Within vdW-DF2, RbCsMgBr4 (I4mm, #107) is found to have a calculated band-gap energy of 3.3 eV.

Within GGA-PBEsol, AlLaZnIn2 (I-4m2, #119) (keeping the MgLaZnIn2 lattice) is found to have a calculated band-gap energy of 0.0 eV.

K2Li2Cd2Se3S (C2, #5) (keeping the Rb2Li2Cd2Se3S lattice) was studied in LDA, where its calculated band-gap energy equals 1.3 eV.

When SiO2 (amorphous) at ambient pressure is measured, the band gap is 8.9 eV (approximate). pyrite-type SiO2 (Pa-3) (at 1.5 GPa) was studied in PBE0, where its calculated band-gap energy equals 7.5 eV.

Within HSE, HfSi3C4 (P-4m2, #115) is found to have a calculated band-gap energy of 1.4 eV.

ScGe2SbSe5 (P3m1, #156) was studied in HSE, where its calculated band-gap energy equals 0.0 eV.

PdCo8 (I4/mmm) (+3% biaxial strain in the (001) plane, other dimensions held) was studied in HSE (remark: doubtful: it relaxed to a cell whose proportions differ from the given one's by over 8%), where its calculated band-gap energy equals 0.0 eV.

Within HISS, MnBeGeSiAs4 (I-4, #82) is found to have a calculated band-gap energy of 0.9 eV.

Within GW (G0W0@r²SCAN), CsBiIn2Br6 (R3, #146) is found to have a calculated band-gap energy of 4.1 eV.

Al2B5N6P (R3m, #160) was studied in HSE (remark: doubtful), where its calculated band-gap energy equals 0.3 eV.

As measured, V (phase not stated) has a band gap of 0 eV (metallic, no gap). V (Pm-3n, #223) was studied in N12-SX, where its calculated band-gap energy equals 0.0 eV.

K6O2S (P-31m, #162) (under 1.5 GPa) was studied in GGA-PBEsol, where its calculated band-gap energy equals 1.0 eV.

Within HSE06+D3(BJ), SrCaBi4O8 (Cm, #8) (+2.4% (100) biaxial strain) is found to have a calculated band-gap energy of 3.7 eV.

Within PBEsol+DMFT, Sc2NiGa (P4/mmm, #123) is found to have a calculated band-gap energy of 0.0 eV.

Within HSE, L12 Fe3Ge (-0.8% (001) biaxial strain) is found to have a calculated band-gap energy of 0.0 eV.

Within SG4, CaMgZn2In (I-4m2) is found to have a calculated band-gap energy of 0.0 eV.

beta-Cr2P2O7 was studied in GGA-PBEsol (remark: not the ground state), where its calculated band-gap energy equals 0.9 eV.

YV2Ga2 (I4/mmm, #139) (under 5 GPa) was studied in WC, where its calculated band-gap energy equals 0.0 eV.

Within HSE, NaAgIn2S4 (I-4, #82) is found to have a calculated band-gap energy of 2.2 eV.

Experiment gives unstrained BAs (cubic (zinc blende), F-43m) a band gap of 1.82 eV (single crystal, 300 K, UV-visible absorption). cubic BAs (F-43m) (-2% uniaxial strain along [001]) was studied in GW (G0W0@PBEsol), where its calculated band-gap energy equals 1.4 eV.

Ga5N3As2 (R3m, #160) (keeping the Ga5N3P2 lattice) was studied in HISS, where its calculated band-gap energy equals 0.0 eV.

Within GGA-PBEsol, CsLiHgS2 (I-4m2) is found to have a calculated band-gap energy of 1.3 eV.

MgLa2SnO6 (R-3) (+1.6% uniaxial strain along [0001]) was studied in HSE, where its calculated band-gap energy equals 6.0 eV.

TiPb2O6 (P-31m, #162) was studied in LDA, where its calculated band-gap energy equals 0.9 eV.

Co2SbAsS2 (P21, #4) (+3% strain along the [001] axis, no transverse cell relaxation) was studied in GGA-PBEsol, where its calculated band-gap energy equals 0.4 eV.

rock-salt BaTe (Fm-3m) was studied in GGA-PBEsol, where its calculated band-gap energy equals 1.5 eV.

YZr3 (P4/mmm, #123) was studied in HSE, where its calculated band-gap energy equals 0.0 eV.

PtNiGeSi (Pmm2, #25) was studied in HSEsol, where its calculated band-gap energy equals 0.0 eV.

When BaS2 (C2/c) is measured, the optical gap is 2.7 eV (give or take 0.1, taken as an indirect gap, at room temperature, from a Tauc plot of transmittance, on a polycrystalline film). Within GGA-PBEsol, BaS2 (Immm, #71) ((010) in-plane biaxial strain of +3.6%, no out-of-plane cell relaxation) is found to have a calculated band-gap energy of 0.8 eV.

Within HISS, TlScF6 (R-3, #148) is found to have a calculated band-gap energy of 7.5 eV.

LaRh2Si2C (I4/mmm, #139) was studied in HSE, where its calculated band-gap energy equals 0.0 eV.

Within r²SCANh, GeSiO4 (Cmmm, #65) ((001) in-plane biaxial strain of +2%, no out-of-plane cell relaxation) is found to have a calculated band-gap energy of 4.5 eV.